Simulation summary

formula, symmetry, experiment, method, remark, result
KMn2Zn2As3, "R-3m, #166", -, r2SCAN meta-GGA, -, cell volume per atom 22 Å³ per atom
(C2H6O2Se)(CH4O2Se), "P1, #1", -, r2SCAN+D4, -, total magnetic moment per atom 0.0 μB/atom
Mn3Ru, "I4/mmm, #139", -, r2SCAN meta-GGA, -, shear modulus G 72 GPa; modulus of elasticity in tension 183 GPa
AgInTe2, I-42d, volume = 33.02 Å³/atom (diffraction), DFT (PBEsol), -, cell volume per atom 33 Å³ per atom
KMgCl3, "Pm-3m, #221", -, G0W0 with the Bethe-Salpeter equation (from r2SCAN), "estimated for the indirect exciton, with the direct one at 7.59 eV", computed optical gap E_opt from G_0W_0 plus the Bethe-Salpeter equation 7.14 eV
HeCoF3, I41/amd, -, r2SCAN+U, -, theoretical density 3.00 g/cm^3; ΔE vs. competing phases 38 meV per atom
KY2CuS4, Cmcm, -, HSE06 hybrid DFT, -, computed energy band gap 2.0 eV
CoTcF6, R-3, -, r2SCAN meta-GGA, -, computed energy band gap 1.7 eV
Li5AsTe, "P6_3/mmc, #194", -, r2SCAN with spin-orbit coupling, -, r2SCAN spin splitting at the valence band maximum 0.000 meV; Rashba parameter at the VBM (r2SCAN) 0.00 eV Å; r2SCAN spin splitting at the conduction band minimum 0.000 meV; r²SCAN conduction-band-edge Rashba constant 0.00 eV Å; valley splitting Δv of the valence band edge at the r²SCAN level 0.000 meV
Mg(N3)2, "P2/m, #10", -, r2SCAN meta-GGA, -, cell volume per atom 15 Å³ per atom
SrCdFe2O6, P21, -, r2SCAN meta-GGA, -, theoretical density 6.22 g/cm^3; ΔE vs. competing phases 44 meV per atom; E_coh 4.71 eV/atom; N(EF) 0.05 per eV per atom
Rb2PdAs2, "Cmcm, #63", -, r2SCAN meta-GGA, -, heat of formation -0.6 eV/atom
ReSiO4, "I4_1md, #109", -, r2SCAN meta-GGA, -, ΔE vs. competing phases 260 meV per atom
NbMn3B4, "Pm, #6", -, r2SCAN meta-GGA, -, total magnetic moment per atom 0.9 μB/atom
ZrTeI, "R-3m, #166", -, r2SCAN+rVV10, -, total magnetic moment per atom 0.1 μB/atom
La2FeAlO6, "R-3, #148", -, r2SCAN+U, -, maximum local magnetic moment 4.00 μ_B; magnetization 0.00 T; energy by which FM order is favored over the best competing order -12 meV per magnetic atom